Calculated properties

Formula	Space group	System	Theory	Remark	Result	lab value
CoCuNb2	P4/mmm, no. 123	-3% axial strain in the [110] direction	DFT-PBE	-	net magnetic moment μ 0.0 μB/atom	-
SnSi5C6	P3m1	+0.8% uniaxial strain along [0001]	DFT-PBE	-	harmonic average of the effective mass of holes over crystal directions 0.605 mₑ; E_strain 1.037 meV per atom; uniaxial stress σ (positive in tension) 3.708 GPa	-
AgNa2KO2	I4mm, no. 107	-	r2SCAN+D4	-	lowest q = 0 optical phonon frequency ν_opt (minus sign if imaginary) 89.32 cm^-1	-
TaLi2AsO6	P4/m, no. 83	-	GW (G0W0@PBE)	-	calculated bandgap 2.3 eV	-
SnVSe4	-	sheet	DFT-PBE	-	density of states within about 0.2 eV of the Fermi energy 0.498 states/eV per atom; spin polarization P close to the Fermi level 64.17 %; largest single-site spin moment (m_max) 0.982 μB	-
hexagonal Ge2Sb2Te5	-	sheared by +5.4% between the [11-20] and [0001] axes	rev-vdW-DF2	-	E_strain 7.621 meV per atom; shear stress component 1.222 GPa	-
CuFe	P-6m2	-	EAM (force field)	-	atomic volume 12 A^3/atom	-
MgAgAsS3	Cc, no. 9	-	DFT-PBE	-	density ρ 3.712 g/cc; average distance from each atom to its closest neighbor 2.369 Å; lattice parameter a 6.714 Å; b-axis length 11.37 Å; c-axis lattice parameter 7.745 Å; conventional unit-cell parameter β 113.4 °	-
CaCdMg2Se4	Cm, no. 8	ε_biax = +3% in the (001) plane	DFT-PBEsol	-	atomic volume 29 A^3/atom	-
Al3MnN	P4/mmm, no. 123	-	DFT (LDA)	doubtful: it includes the strain energy of another functional's geometry	enthalpy of formation -0.2 eV atom⁻¹	-
CuAgS	Cmcm, no. 63	+2.4% axial strain in the [100] direction	DFT-PBEsol	-	E_strain 2.199 meV per atom; uniaxial stress σ (positive in tension) 1.753 GPa	-
Zn2MgO3	I-4m2, no. 119	ε_biax = -2.4% in the (001) plane	SevenNet-l3i5 (machine-learned potential)	-	lowest q = 0 optical phonon frequency ν_opt (minus sign if imaginary) 111.4 cm^-1	-
Al8CoLu2	P4/mmm, no. 123	sheared by +1.5% between the [100] and [001] axes	DFT-PBE	-	density of states within about 0.4 eV of the Fermi energy 0.316 states/eV per atom	-
HfZr3O8	Amm2, no. 38	-3% axial strain in the [100] direction	DFT-PBE	-	distance from Zr to its farthest first-shell neighbor 2.098 Å; average Poisson strain 1.151 %	-
Li2NaKSe2	P4mm, no. 99	-	PBE+D3(BJ)	-	atomic volume 21 A^3/atom	-
AlCu2Ag2	Immm, no. 71	ε_biax = +2.4% in the (100) plane	DFT (LDA)	-	density of states within about 0.2 eV of the Fermi energy 0.265 states/eV per atom	-
Al2PSb	R3m, no. 160	at 2 gigapascals	DFT-r2SCAN	-	calculated direct gap Eg,dir 0.965 eV	-
CsCl-type CdTm	Pm-3m, no. 221	-	DFT (LDA)	-	enthalpy of formation -0.4 eV atom⁻¹	-
NbCuO3	R-3c, no. 167	-	DFT-PBEsol	-	elastic-constant Debye temperature TD 400.9 K	-
SbAl5PAs5	Cm, no. 8	-	r2SCAN+D4	doubtful	harmonic average of the effective mass of holes over crystal directions 0.672 mₑ	-
Cr3NiC4	Pmmm, no. 47	-	DFT-PBEsol	-	net magnetic moment μ 0.5 μB/atom	-
zinc-blende GaN	F-43m	at 4 GPa	PBE+D3(BJ)	-	atomic volume 11 A^3/atom	GaN (P63mc) at ambient pressure: volume 11.52 Å³/atom (diffraction)
MnHgS2	P3m1, no. 156	at the lattice parameters of CdMnS2	DFT-PBEsol	-	net magnetic moment μ 1.2 μB/atom	-
K2Na3F5	I4/mmm	-	DFT-PBEsol	-	C33 81.53 GPa; C44 17.88 GPa; Poisson's ratio (Hill) 0.254; longitudinal sound velocity vl (polycrystalline) 5.062 km/s; aggregate shear-wave velocity VS 2.908 km/s; elastic-constant Debye temperature TD 387.5 K	-